{"compound": "silver thiogallate", "space_group": "R-3m", "system": "strained +1.5% in shear between [11-20] and [1-100]", "method": "HSE06 hybrid DFT", "remark": "doubtful", "hole mass (harmonic mean over directions) [m_e]": 0.557}
{"compound": "Cd6S5Se", "space_group": "R3m", "system": "under an applied pressure of 2 GPa", "method": "DFT (PBEsol)", "hole mass (harmonic mean over directions) [m_e]": 0.326}
{"compound": "CsTaAs2O8", "space_group": "C2/m", "system": "+1% (010) biaxial strain, out-of-plane dimension fixed", "method": "DFT (PBEsol)", "remark": "doubtful", "hole mass (harmonic mean over directions) [m_e]": 3.873}
{"compound": "Ba4BiI5", "space_group": "Immm", "system": "strained +3.38% in shear between [010] and [001]", "method": "r2SCAN meta-GGA", "hole mass (harmonic mean over directions) [m_e]": 0.670, "energy relative to the unstrained cell [meV/atom]": 0.610, "shear stress [GPa]": 0.116}
{"compound": "InCdCrBr6", "space_group": "P312", "method": "DFT-LDA", "remark": "doubtful", "hole mass (harmonic mean over directions) [m_e]": 1.413}
{"compound": "3R-molybdenum disulphide", "space_group": "R3m", "system": "strained +3% in shear between [1-100] and [0001]", "method": "rev-vdW-DF2", "hole mass (harmonic mean over directions) [m_e]": 0.749, "energy relative to the unstrained cell [meV/atom]": 1.004, "shear stress [GPa]": 0.631, "lab value": "unstrained MoS2 (2H, P63/mmc): hole mass = 0.8 m_e (in the basal plane, 20 K, ARPES)"}
{"compound": "Pb2Y2ZnW2O12", "space_group": "R-3", "system": "+1% isotropic strain within the (0001) plane", "method": "DFT (PBEsol)", "hole mass (harmonic mean over directions) [m_e]": 0.948, "energy relative to the unstrained cell [meV/atom]": 2.044, "mean in-plane stress, positive in tension [GPa]": 2.821}
{"compound": "Mg2CdS2Te", "space_group": "Cmc21", "system": "+4.5% (001) biaxial strain, out-of-plane dimension fixed", "method": "DFT (PBEsol)", "remark": "doubtful", "hole mass (harmonic mean over directions) [m_e]": 1.855}